Computed values

| formula | space group | case | measured | method | remark | mean atomic volume [Å3/atom] |
|---|---|---|---|---|---|---|
| VCo$_{2}$Pt | P4/mmm | - | - | AM05 | - | 11.8 |
| KCN5O2 | P21/c | - | volume 13.94 Å³/atom (200 K, diffraction) | MACE-MPA-0 (machine-learned potential) | doubtful: it relaxed to a cell whose proportions differ from the given one's by over 8% | 16.4 |
| NbW$_{7}$ | P4/mmm | at p = 8 GPa | - | r2SCAN+SOC | - | 15.7 |
| TlGaSSe | P3m1 | +2.25% uniaxial strain along [1-100] | - | PET-OMat-S+D3(BJ) (machine-learned potential) | - | 25.6 |
| SrPd$_{2}$In | Pmma | - | - | r2SCAN meta-GGA | - | 22.8 |
| CaSnO3 | P4/mbm | - | CaSnO3 (Pm-3m): volume 10.97 Å³/atom (diffraction) | MACE-MPA-0 (machine-learned potential) | - | 13.0 |
| ordered Hf$_{0.5}$Ti$_{0.5}$O$_{2}$ | P2$_{1}$2$_{1}$2$_{1}$ | - | - | HSE06 hybrid DFT | - | 11.8 |
| Ba$_{2}$LaTaO$_{6}$ | R-3 | - | - | GGA-PBEsol | - | 15.9 |
| Cd$_{2}$Zn$_{2}$Se$_{3}$Te | C2 | biaxially strained by +0.5% in the (001) plane | - | Stillinger-Weber (force field) | - | 26.7 |
| AlAuB$_{4}$ | P6/mmm | at p = 9 GPa | - | MS2 | - | 9.0 |
| Fe$_{2}$Pt$_{3}$Al | Cmmm | ferromagnetic configuration | - | GGA-PBEsol | - | 13.7 |
| rhombohedral perovskite LaNiO$_{3}$ | - | - | volume 11.25 Å³/atom (diffraction) | SevenNet-0 (machine-learned potential) | - | 11.7 |
| Ti$_{8}$Ir | I4/mmm | at p = 12 GPa | - | GGA-PBEsol | - | 14.7 |
| Ba$_{3}$CaSn$_{2}$O$_{9}$ | P-3m1 | biaxially strained by -3% in the (10-10) plane | - | r2SCAN meta-GGA | - | 14.8 |
| SnGeTe$_{3}$ | P-31m | - | - | rev-vdW-DF2 | - | 31.6 |
| CsUF$_{6}$ | R-3 | - | volume 19.58 Å³/atom (diffraction) | HSE06 hybrid DFT | - | 20.7 |